First-principles data

According to HSE, a (110) film of ScPt2In (about 7 Å thick, with Cd for the outermost In) has a DOS near E$_F$ (about ±0.2 eV) of 0.285 states/eV per atom.
At the GGA-PBEsol level, a K atom occupying a Rb lattice site in vacancy-ordered double perovskite Rb2PtCl6 (1/8 substitution) shows an energy of substitution of 0.13 eV.
At the mBEEF level, the point defect H$_{i}$ (q = 0) in MgNiO$_3$ (space group R$\bar{3}$, No. 148) (40 atoms per supercell) shows a cell spin magnetic moment of 1 Bohr magnetons and a maximum spin magnetic moment on a single atom of 0.839 Bohr magnetons.
According to optB88-vdW, the point defect Zn$_{i}$ (q = 0) in wurtzite ZnS (36 atoms per supercell) has a calculated largest spacing between adjacent energy levels near the Fermi level of 1.396 eV and a calculated HOMO-LUMO energy gap ΔE$_{HL}$ of 0.955 eV. Experimentally, undoped ZnS (2H, P63mc) has a band gap of 3.91 eV (2 K, gap at Gamma).
According to HSE, a (100) slab of Ti$_2$NiZn$_5$ (space group I4/mmm, No. 139) (5.7 Å thick film) has a DOS near E$_F$ (about ±0.2 eV) of 0.522 states/eV per atom.
At the MS2 level, BaGaGeSb$_3$ (space group P2$_1$/m, No. 11) shows a DOS near E$_F$ (about ±0.4 eV) of 0.199 states/eV per atom.
At the GGA-PBEsol level, a (100) slab of TaPt$_2$Ni (space group Pmmn, No. 59) (8.8 Å thick film) shows a calculated band gap E$_g$ of 0.00 eV.
According to r²SCAN, Mg2Hg3Te5 (space group F222) has a cell volume per atom of 34.8 A^3/atom.
At the SCAN level, ScMo$_2$In$_4$ (space group I4/mmm, No. 139) shows a DOS near E$_F$ (about ±0.4 eV) of 0.549 states/eV per atom.
According to rVV10, the point defect Ge$_{As}$ in In$_4$AlP$_3$As$_2$ (space group Cm, No. 8) (1/6 substitution) (remark: doubtful: it includes the strain energy of another functional's geometry) has an energy of substitution of 1.27 eV.
At the HSE level, monazite-type SrSeO$_4$ shows a cell volume per atom of 14.8 A^3/atom. Measurements on it find a volume of 14.52 Å³/atom (diffraction).
At the GGA-PBEsol level, RbIrPoO6 (space group P312) shows an incompressibility of 44 GPa.